Computed values

Ga2AlBSb4 (space group P3m1); LDA (remark: doubtful: it includes the strain energy of another functional's geometry); E_f: 0.13 eV per atom
Co4Ti3Ni (space group Im-3m); vdW-DF-cx; E_f: -0.35 eV per atom
SrMgAg2Zn2 (space group P-3m1); HSE06; theoretical bandgap: 0.00 eV
NaLi2TaO4 (space group C2/m); r2SCAN; theoretical density: 5.451 g/cm3; nearest-neighbor distance averaged over all atoms: 2.024 angstrom; b-axis lattice constant: 3.107 angstrom; cell parameter along the c axis: 5.585 angstrom; lattice parameter β (conventional cell): 109.9 °; average nearest-neighbor distance around Na (CN = 6): 2.324 angstrom
SO2Cl2 (space group Fdd2), at 6 GPa; HSE06+D3; theoretical bandgap: 5.89 eV
V3S2Se3Te (space group Cm); r2SCAN+D3(BJ); cell volume per atom: 20.3 Å³ per atom
Mg2CdO3 (space group P-3m1); r2SCAN; unit cell dimension a: 3.078 angstrom; cell parameter along the c axis: 7.711 angstrom; theoretical density: 5.486 g/cm3; nearest-neighbor distance averaged over all atoms: 2.156 angstrom; shortest Cd–neighbor distance in the first coordination shell: 2.333 angstrom; maximum distance from Cd to its first-shell neighbors: 2.333 angstrom
LuPO4 (space group P4/nbm); r2SCAN; unit cell dimension a: 5.353 angstrom; cell parameter along the c axis: 4.364 angstrom; theoretical density: 7.169 g/cm3; nearest-neighbor distance averaged over all atoms: 1.685 angstrom; average nearest-neighbor distance around P (CN = 4): 1.554 angstrom; vs experiment: LuPO4 (I41/amd): density 6.5 g/cm³ (single crystal, Ce-activated)
InScGaAl2N5 (space group Cm); SG4; theoretical bandgap: 1.96 eV
BaAlGaSiSe6 (space group P1); PBEsol; G_VRH: 15.25 GPa; polycrystalline Young's modulus (Hill): 39.24 GPa; maximum zone-centre vibrational frequency of the computational cell: 429.6 1/cm; mixing enthalpy with respect to P1 BaGa2SiSe6 and P1 BaAl2SiSe6: 1.227 meV atom⁻¹; Poisson's ratio from the Hill-averaged bulk and shear moduli: 0.286; aggregate compressional wave velocity V_P: 3.277 km s⁻¹
Mn (space group Pm-3n); MEAM (force field); cell volume per atom: 12.6 Å³ per atom; vs experiment: Mn (I-43m): volume 12.21 Å³/atom (298 K, diffraction)
PtTe5 (space group P2/m), +1.12% shear strain between [010] and [100]; r2SCAN; min. optical phonon freq. at Γ (imag. as negative): 37.01 1/cm
TiNbMn2 (space group P4/mmm); PBEsol; average DOS within approximately ±0.2 eV of the Fermi level: 0.764 states/eV per atom; average v_F: 3.733 10⁵ m/s; DOS spin polarization near E_F: -8.04 %; G_VRH: 85.67 GPa; polycrystalline Young's modulus (Hill): 226.8 GPa; elastic constant C11: 402.9 GPa
SnPtS4 (space group P-3m1), +3% uniaxial strain along [1-100]; HSE06+D3(BJ); theoretical bandgap: 1.34 eV
Lu2Se3 (space group P21/m); PBEsol (remark: doubtful); static ε_r: 18.1
Tl2Au4SbBi (space group Fmmm); r2SCAN (remark: doubtful: it includes the strain energy of another functional's geometry); E_f: -0.03 eV per atom
SrRhF6 (space group R-3); PBEsol; net magnetization: 0.12 Bohr magnetons per atom
CoNiGa2 (space group P4/mmm); PBEsol; E_f: -0.36 eV per atom
AlPS3Se (space group P1); r2SCAN; electron effective mass m*: 0.80 m0
MgBe3S2Te2 (space group Amm2); PBEsol; cell volume per atom: 19.9 Å³ per atom
Sr2CaZn3 (space group P4/mmm); BLYP; E_f: -0.29 eV per atom
Hf2Ta2C3N (space group Pmmm); PBEsol; B_0: 294 GPa
Y5Pb2O12 (space group C2/m); MACE-MPA-0 (machine-learned potential); min. optical phonon freq. at Γ (imag. as negative): 61.34 1/cm
MoRhNi (space group P63/mmc); PET-OMat-S (machine-learned potential); min. optical phonon freq. at Γ (imag. as negative): -33.06 1/cm